First-principles data

Q: What does r2SCAN meta-GGA give for ordered Ba1.5Sr0.5ZrNbO6 [R-3, no. 148]?
A: The density is 5.90 g/cm³, the energy above competing phases is 104 meV/atom and the cohesive energy is 6.56 eV/atom.

Q: What does PBEsol ΔSCF, scaled to measurement give for CaYAlO4 [Pnma]?
A: The estimated energy of Ce³⁺'s lowest 4f-5d absorption is 3.21 eV.

Q: What does HSE06 hybrid DFT give for Be2ZnO3 [Cmc2_1, no. 36]?
A: The calculated least direct gap is 5.77 eV.

Q: What does r2SCAN+rVV10 give for Y2SrTe4 [P2/m, no. 10]?
A: The volume is 36 Å³ per atom.

Q: What does HSE06 hybrid DFT give for Mo2N (dimolybdenum nitride) [C2/m, no. 12]?
A: The calculated band gap is 0.0 eV.
Measurements on Mo2N (phase not stated) find a band gap of 0 eV (a metal, no gap).

Q: What does r2SCAN meta-GGA give for GeAs2 [Pbam]?
A: The calculated band gap is 1.1 eV.
In experiments on it, the band gap is 1.06 eV (orthorhombic GeAs2 type).

Q: What does DFT (PBEsol) give for Au5Ag3Pt4 [P-62m, no. 189]?
A: The net magnetic moment is 0.0 μB per atom.

Q: What does r2SCAN+rVV10 give for Mo2WTe6 [Cm, no. 8]?
A: The density is 8.14 g/cm³, the energy above competing phases is 13 meV/atom and the cohesive energy is 4.17 eV/atom.

Task: estimate the r2SCAN meta-GGA result for Co19Si8B4 [C2, no. 5].
Answer: net magnetic moment 0.5 μB per atom

Q: What does r2SCAN meta-GGA give for YIn7O12 [R3]?
A: The bulk modulus is 171 GPa.

Q: What does optB88-vdW give for Ti6BiS13Cl [R3, no. 146]?
A: The net magnetic moment is 0.0 μB per atom.

Q: What does r2SCAN meta-GGA give for Ti4Y3LuO14 [C2/c, no. 15]?
A: The formation energy is -3.6 eV per atom.